Simulation summary

DFT (r2SCAN) predicts that HfTaMo2O8 (hafnium tantalum molybdenum oxide) in #12 has a density of 7.886 g/cm³, a mean distance to the nearest neighbour of 2.019 Å, a lattice constant a of 9.481 Å, a lattice constant b of 6.368 Å, a lattice constant c of 4.739 Å and a β of the conventional cell of 90.39 °.
DFT (PBEsol) predicts that anti-CdCl2-type Cs2O in R-3m (-1.5% biaxial strain in the (0001) plane) has a lowest optical phonon at the zone centre (negative if imaginary) of 50.83 cm⁻¹, a mean electronic relative permittivity of 4.736 and a long-wavelength refractive index (mean over directions) of 2.176.
AM05 gives Co2SiGe in #4 (keeping the Ru2SiGe lattice) a density of states within about 0.2 eV of the Fermi level of 0.630 states/eV per atom.
DFT (r2SCAN) gives Na2MgH4 (sodium magnesium hydride) in #139 a shear modulus (Hill average) of 25.73 GPa, a Young's modulus (Hill average) of 61.10 GPa, an elastic constant C12 of 13.01 GPa, an elastic constant C13 of 18.66 GPa and an elastic constant C33 of 62.09 GPa.
SevenNet-l3i5 (machine-learned potential) gives the Mn-Fe-Pt-Ni compound Mn3Fe3Pt2Ni4 in #10 (remark: doubtful: it relaxed to a cell whose proportions differ from the given one's by over 8%) a bulk modulus of 235 GPa.
hybrid DFT (HSE06) predicts that Ti2Ru5 in R-3m has a density of states within about 0.2 eV of the Fermi level of 0.739 states/eV per atom.
DFT (r2SCAN) predicts that Mn3Ge (manganese germanide) in #221 has a density of states within about 0.2 eV of the Fermi level of 0.609 states/eV per atom, a mean Fermi velocity of 2.721 10⁵ m/s, a spin polarisation near the Fermi level of -38.43 % and a largest spin moment on one atom of 3.098 μB. Experimentally, Mn3Ge (P63/mmc) has an ordered moment of 2.5 μB (for Mn, roughly, at 100 K, by neutron diffraction, on a powder).
DFT (PBEsol) predicts that the Ag-In compound Ag7In in #47 has a density of states within about 0.2 eV of the Fermi level of 0.263 states/eV per atom.
r²SCAN+rVV10 gives IrAlCl6 (iridium aluminum chloride) in #12 a density of 4.075 g/cm³, a mean distance to the nearest neighbour of 2.331 Å, a lattice constant a of 11.62 Å, a lattice constant b of 10.33 Å, a lattice constant c of 5.964 Å and a β of the conventional cell of 100.5 °.
MACE-MPA-0 (machine-learned potential) predicts that the Pd-Pt compound Pd6Pt in #12 has a shear modulus (Hill average) of 51.10 GPa, a Young's modulus (Hill average) of 138.5 GPa, a Poisson's ratio (Hill average) of 0.355, a longitudinal speed of sound in a polycrystal of 4.213 km/s, a transverse speed of sound in a polycrystal of 1.999 km/s and an elastic Debye temperature of 268.8 K.
HSE06+D3(BJ) gives C5H8NO3PS in #14 (pressure: 4.5 GPa) a calculated band gap of 3.75 eV.
optB88-vdW predicts that the V-Ru-Ir-Rh compound V2RuIrRh8 in #12 (shear strain of +2.4% between the [100] and [010] directions) has a density of states within about 0.4 eV of the Fermi level of 0.947 states/eV per atom.
SevenNet-l3i5+D3(BJ) (machine-learned potential) predicts that MgSiN2 in #8 has a volume of 10.6 Å³ per atom.
DFT (PBEsol) predicts that TaPt3 in Pmmn has a volume of 15.4 Å³ per atom. When it is measured, the volume is 15.39 Å³/atom (diffraction).
DFT (r2SCAN) predicts that In3GaO (indium gallium oxide) in #221 has a formation energy of -0.16 eV per atom.
PET-OMat-S (machine-learned potential) predicts that the V-Re-Fe compound VReFe4 in #216 (remark: without LO-TO splitting) has a highest zone-center phonon frequency of 385 cm⁻¹.